First-principles data

## perovskite europium titanate in Pm$\bar{3}$m
LAK results
calculated energy gap: 0.00 eV

## Th$_7$Rh$_3$ in P6$_3$mc
AM05 results
net magnetization: 0.00 μB per atom

## cubic cadmium selenide in F$\bar{4}$3m
revPBE+D3 results
a-axis length: 6.088 Å
experiment: a = 6.05 Å (sphalerite, 298 K)

## pyrite-type RuS2 in Pa-3, on the r2SCAN structure
B3LYP results
calculated smallest direct band-gap energy E$_g$,dir: 2.57 eV
experiment: smallest direct gap = 1.85 eV

## Cd$_4$As$_2$Br$_3$ in Pa$\bar{3}$
r2SCAN+D4 results
a-axis length: 12.667 Å
experiment: a = 12.625 Å (150 K, diffraction)

## mercuric sulfate (HgSO$_4$) in Pmn2$_1$
DFT (r2SCAN) results
calculated energy gap: 1.99 eV
experiment: band gap = 4.13 eV (298 K, UV-Vis-NIR transmittance)

## PbFCl-type bismuth oxybromide
r2SCAN+rVV10 results
a-axis length: 3.919 Å
unit-cell parameter c: 8.161 Å
experiment: a = 3.923, c = 8.105 Å (tetragonal)

## Ag5IO6 in R-3c
hybrid DFT (HSE06) results
calculated smallest direct band-gap energy E$_g$,dir: 1.21 eV
experiment: band gap = 1.4 eV (optical)

## cubic Laves phase lanthanum dialuminide
revTPSS results
elastic tensor component C$_{33}$: 151 GPa
elastic tensor component C$_{44}$: 44.4 GPa
elastic tensor component C$_{66}$: 44.4 GPa

## samarium oxide (Sm$_2$O$_3$) in C2/m
optB88-vdW results
cell volume per atom: 15.1 Å3/atom
experiment: volume = 14.97 Å³/atom (diffraction)

## LuNi in Pnma
rev-vdW-DF2 results
cell volume per atom: 18.3 Å3/atom

## Mn$_3$Al$_2$Si$_3$O$_{12}$ in Ia$\bar{3}$d
PBE0 results
remark: in its own antiferromagnetic order
net magnetization: 0.00 μB per atom

## SrCd$_2$Sb$_2$ in P$\bar{3}$m1
B3LYP results
cell volume per atom: 32.4 Å3/atom
experiment: volume = 30.04 Å³/atom (diffraction)

## rocksalt lead telluride
HSEsol results
ΔH$_f$: -0.45 eV atom⁻¹
experiment: formation enthalpy = -68.6 kJ/mol (cubic, 298 K)

## B1 strontium sulfide
vdW-DF-cx results
remark: without LO-TO splitting
highest-frequency Γ mode without LO–TO splitting: 189 1/cm
experiment: zone-centre TO phonon = 185 cm⁻¹

## chalcopyrite copper gallium diselenide in I$\bar{4}$2d
rev-vdW-DF2 results
compression modulus: 63 GPa
experiment: bulk modulus = 71 GPa (chalcopyrite)